Calculated properties

1. alpha-Ti in P63/mmc, +1% biaxial strain in the (10-10) plane: GGA-PBEsol V/N 16.9 Å3/atom [experiment: unstrained Ti (P63/mmc): volume = 17.64 Å³/atom (diffraction)]
2. Sr2MnSnO6 in I4/m: GGA-PBEsol V/N 12.0 Å3/atom
3. orthorhombic Al2InP3 in Imm2, no. 44, at a pressure of 1 GPa: PET-OMAD-S (machine-learned potential) V/N 21.7 Å3/atom
4. CoPdAg2In in P3m1, +0.8% biaxial strain in the (0001) plane: r2SCAN+rVV10 V/N 18.1 Å3/atom
5. tetragonal AgCs5Cl4 in I4/mmm, no. 139: r²SCAN V/N 44.9 Å3/atom
6. HfV3Pt4 in I4mm: OFR2 V/N 15.2 Å3/atom
7. monoclinic Hf2Y2O7 in C2/m, no. 12: GGA-PBEsol V/N 16.0 Å3/atom
8. hexagonal AlAgTi in P6_3/mmc, no. 194: TPSS V/N 16.4 Å3/atom
9. MgNb2Ni3 in P4/mmm: PET-OMAD-S (machine-learned potential) V/N 13.7 Å3/atom
10. orthorhombic BiSbOSe2 in Cmc2_1, no. 36: r²SCAN V/N 24.2 Å3/atom
11. tetragonal Ir2CdGe2 in I4/mmm, no. 139: r²SCAN V/N 17.4 Å3/atom
12. trigonal In3NiCu in P3m1, no. 156: r²SCAN V/N 18.2 Å3/atom
13. trigonal In2SbAs in P3m1, no. 156: r²SCAN V/N 31.8 Å3/atom
14. Sr3Sc2O6 in I4/mmm: GGA-PBEsol V/N 14.7 Å3/atom
15. tetragonal SnGaMg4 in P4/mmm, no. 123: HSE V/N 24.3 Å3/atom
16. monoclinic SiP in C2/m, no. 12, uniaxially strained by -1.5% along [010]: rVV10 V/N 20.8 Å3/atom [experiment: unstrained SiP (Cmc21): volume = 20.64 Å³/atom (293 K, diffraction)]
17. CsCl-type CoTi: MEAM (force field) V/N 12.5 Å3/atom
18. monoclinic Bi3Sr6IBr2 in C2/m, no. 12, +1.5% (001) biaxial strain: GGA-PBEsol V/N 37.8 Å3/atom
19. rhombohedral La3N2 in R-3m, no. 166: LDA V/N 21.6 Å3/atom
20. trigonal Cd3Se2Te in P3m1, no. 156, +3% (0001) biaxial strain: rSCAN V/N 32.0 Å3/atom
21. ScGaAlN3 in I4mm: GGA-PBEsol V/N 9.7 Å3/atom
22. monoclinic CaSbO2Cl in P2_1/m, no. 11: GGA-PBEsol V/N 18.7 Å3/atom
23. rhombohedral BaCO3 in R3m, no. 160, +0.5% (0001) biaxial strain: GGA-PBEsol V/N 14.8 Å3/atom [experiment: unstrained BaCO3 (Pnma): volume = 15.19 Å³/atom (diffraction)]
24. BaPbC4N4S4 in C2: GGA-PBEsol V/N 19.7 Å3/atom
25. orthorhombic SnGeO4 in Cmmm, no. 65: AM05 V/N 11.1 Å3/atom
26. trigonal SnCd5S4Se2 in P-3m1, no. 164: HISS V/N 21.6 Å3/atom
27. trigonal AlGaInN3 in P3m1, no. 156, at a pressure of 10 GPa: r²SCAN V/N 11.8 Å3/atom
28. CaO2 in Pna21: AM05 V/N 12.4 Å3/atom
29. tetragonal LiY4LaS8 in I-4, no. 82: HSE V/N 20.8 Å3/atom
30. tetragonal Lu2Ba3S6 in I4/mmm, no. 139: r2SCAN+D3(BJ) V/N 28.9 Å3/atom
31. tetragonal Be2SeTe in P-4m2, no. 115: SevenNet-l3i5 (machine-learned potential) V/N 20.2 Å3/atom
32. monoclinic Tl2LaAcS4 in P2/m, no. 10: HSE V/N 30.5 Å3/atom